According to r²SCAN+D3(BJ), triclinic C6Al2Cl10N2S4 in P-1, no. 2 (at 1.5 GPa) has a hole mass (harmonic mean over directions) of 3.134 m_e.
At the DFT (PBEsol) level, In2Ga3Al2P7 in R3m shows a volume of 21.6 Å³ per atom.
According to DFT-LDA, monoclinic As2Se3 in C2/m, no. 12 (at 4.5 GPa) has a mean electron effective mass of 0.20 electron masses. Measurements on As2Se3 (phase not stated) at ambient pressure find an electron mass of 0.36 m_e.
At the DFT (r2SCAN) level, orthorhombic TaNbAs2 in Imm2, no. 44 (+2.4% biaxial strain in the (001) plane, other dimensions held) shows a mean distance to the nearest neighbour of 2.651 Å, a shortest distance from As to its first shell of neighbours of 2.648 Å and a longest distance from As to its first shell of neighbours of 2.677 Å.
According to DFT (PBEsol), rhombohedral LiFeHfZrO6 in R3, no. 146 has a computed band gap of 0.90 eV.
At the PET-OMat-S (machine-learned potential) level, orthorhombic PbCdSn2Te4 in Imma, no. 74 shows a lowest optical phonon at the zone centre (negative if imaginary) of 13.40 cm⁻¹.
According to SCAN, monoclinic HfCl4 in P2/c, no. 13 (-1% biaxial strain in the (001) plane) has a mean electron effective mass of 2.50 electron masses.
According to PET-OMAD-S (machine-learned potential), rhombohedral Cd7STe6 in R3m, no. 160 has an elastic constant C44 of 12.10 GPa, a Poisson's ratio (Hill average) of 0.348, a longitudinal speed of sound in a polycrystal of 3.234 km/s, a transverse speed of sound in a polycrystal of 1.560 km/s and an elastic Debye temperature of 163.1 K.
According to DFT-LDA, monoclinic LaFeC2 in Cc, no. 9 has a density of states within about 0.2 eV of the Fermi level of 0.647 states/eV per atom and a largest spin moment on one atom of 0.000 μB.
According to hybrid DFT (HSE06), rhombohedral Fe2S3 in R-3, no. 148 (remark: doubtful: it includes the strain energy of another functional's geometry) has a formation energy of -0.22 eV per atom.
According to DFT (r2SCAN), tetragonal ScBi2O4Cl in P4/mmm, no. 123 has a hole mass (harmonic mean over directions) of 0.888 m_e, a shear modulus (Hill average) of 43.94 GPa, a Young's modulus (Hill average) of 112.2 GPa, an elastic constant C11 of 187.7 GPa and an elastic constant C12 of 110.9 GPa.
At the r²SCAN+D3(BJ) level, triclinic C14H12Cl6Si2 in P-1, no. 2 (remark: doubtful: the cell isn't fully relaxed) shows a computed smallest direct gap of 4.460 eV.
According to DFT (r2SCAN), monoclinic KCN5O2 in Cc, no. 9 (-0.5% biaxial strain in the (001) plane) (remark: doubtful) has a mean electron effective mass of 5.30 electron masses.
According to DFT-LDA, rhombohedral Mg2Fe3Al in R-3m, no. 166 has a formation energy of -0.01 eV per atom.
According to DFT (r2SCAN), hexagonal Ti3Al in P63/mmc, no. 194 (+0.5% biaxial strain in the (11-20) plane) has a volume of 16.7 Å³ per atom. Experiment gives unstrained Ti3Al (P63/mmc) a volume of 16.72 Å³/atom (300 K, diffraction).
At the DFT (PBEsol) level, rhombohedral Ir2Pt3 in R-3m, no. 166 shows a volume of 14.6 Å³ per atom.